Calculated properties

PET-MAD-S 1.6 (machine-learned potential) gives RuY3 (Pnma) (-1% biaxial strain in the (001) plane) a mean atomic volume of 27 Å^3/atom. GGA-PBEsol gives InGa4AlN6 (Cm) a mean atomic volume of 12 Å^3/atom. MACE-MPA-0 (machine-learned potential) predicts that Mg8S4Se3Te (P3m1) has a mean atomic volume of 26 Å^3/atom. PBEsol+D3(BJ) gives Al2Se3 (R3) a mean atomic volume of 23 Å^3/atom. Experiment gives Al2Se3 (Cc) a volume of 24.63 Å³/atom (diffraction). PET-OMAD-S (machine-learned potential) predicts that Bi3Ga5P2 (Imm2) (-3% biaxial strain in the (100) plane) has a mean atomic volume of 25 Å^3/atom. r²SCAN gives InAlN2 (P4/mmm) a mean atomic volume of 11 Å^3/atom. GGA-PBE predicts that CaLu2S4 (Fd-3m) has a mean atomic volume of 26 Å^3/atom. Experimentally, CaLu2S4 (Pnma) has a volume of 22.62 Å³/atom (diffraction). DFT-LDA gives Br7ClTaY (P1) (-1.2% biaxial strain in the (100) plane) a mean atomic volume of 28 Å^3/atom. GGA-PBE predicts that Si4Sn (R-3m) has a mean atomic volume of 23 Å^3/atom. revPBE predicts that As6Cu2IrRe (R-3) (at 4 GPa) has a mean atomic volume of 17 Å^3/atom. rigid-ion Morse (force field) predicts that BaCaO6Ti2 (P4/mmm) (+1.5% biaxial strain in the (001) plane) has a mean atomic volume of 12 Å^3/atom. GGA-PBEsol gives strontium gallium tantalate (P4/mbm) a mean atomic volume of 12 Å^3/atom. In the lab, Sr2GaTaO6 (I4/m) shows a volume of 12.27 Å³/atom (298 K, diffraction). GGA-PBEsol predicts that Cd5SSe7Zn3 (R3m) (-2.4% biaxial strain in the (0001) plane) has a mean atomic volume of 25 Å^3/atom. DFT-LDA predicts that zinc tin nitride (Cm) has a mean atomic volume of 13 Å^3/atom. PET-OMAD-S (machine-learned potential) predicts that AgCuSn (I4/mmm) (-2.4% uniaxial strain along [110]) has a mean atomic volume of 18 Å^3/atom. GGA-PBE gives Cd5Se2Te3 (I-4m2) (at 2 GPa) a mean atomic volume of 32 Å^3/atom.